Computed values

crystal; space group; system; expt.; method; remark; result
WSSe; -; two-dimensional crystal, two monolayers stacked with a 180° twist, sulfur over hollow sites; -; HSE06@PBE; -; calculated VBM–CBM gap 1.6 eV
chalcopyrite CdGeAs2; I-42d; -; band gap = 0.53 eV; HSEsol; -; calculated VBM–CBM gap 0.4 eV
SnS2; -; two-dimensional crystal, bilayer, parallel stacking, S above subsurface S; -; HSE06+D3(BJ); -; VBM depth below vacuum 7.3 eV
ZrTiMo2N4; #25; 2:2 superlattice; -; DFT (LDA); -; "density ρ 8.058 g cm⁻³; mean distance to the closest neighbouring atom 2.122 angstrom; cell length a 2.915 angstrom; cell length b 5.425 angstrom; unit cell dimension c 10.09 angstrom; Ti–neighbour distance averaged over the 6 closest atoms 2.167 angstrom"
Co2Ni2CuPd; #156; 2:2 superlattice; -; DFT-PBE; -; "density ρ 9.369 g cm⁻³; mean distance to the closest neighbouring atom 2.488 angstrom; cell length a 2.577 angstrom; unit cell dimension c 24.97 angstrom; Cu–neighbour distance averaged over the 12 closest atoms 2.566 angstrom; Pd–neighbour distance averaged over the 12 closest atoms 2.624 angstrom"
SnMgSi2N4; #8; -; -; DFT (r2SCAN); -; Si–neighbour distance averaged over the 4 closest atoms 1.746 angstrom
In3GaP4; #160; -; -; DFT-PBEsol; -; "cell length a 4.076 angstrom; unit cell dimension c 40.03 angstrom; density ρ 4.653 g cm⁻³; mean distance to the closest neighbouring atom 2.469 angstrom; P–neighbour distance averaged over the 4 closest atoms 2.499 angstrom"
Cu3RhN; #221; -; -; BLYP; -; V/N 12 Å³ per atom
Cd2MgZnTe4; #82; 1:1 superlattice; -; DFT-PBE; doubtful: it includes the strain energy of another functional's geometry; enthalpy of formation -0.5 eV per atom
BeSiCS; -; sheet; -; HSE06@PBE; doubtful; VBM depth below vacuum 5.4 eV
WSeTe; -; two-dimensional crystal, 180°-twisted bilayer, Se-on-Te stacking; -; PBE+D3(BJ); -; interlayer binding energy of the bilayer 0.392 J m⁻²
Zn2GeSe2S2; #42; 3:3 superlattice; -; PBE+D3+U; -; calculated VBM–CBM gap 1.7 eV
InAl2As2Bi; P3m1; -; -; DFT (r2SCAN); -; V/N 27 Å³ per atom
LaScAl2O6; #123; 1:1 superlattice; -; DFT (r2SCAN); -; m_e* 0.83 m0
Mn2SbAs; #164; 2:2 superlattice; -; DFT-PBEsol; -; net magnetic moment μ 1.3 μ_B/atom
HfTiMo2CN3; #156; 1:1 superlattice; -; DFT (LDA); doubtful; near-Fermi-level density of states (DOS, window half-width ≈ 0.4 eV) 0.631 states/eV per atom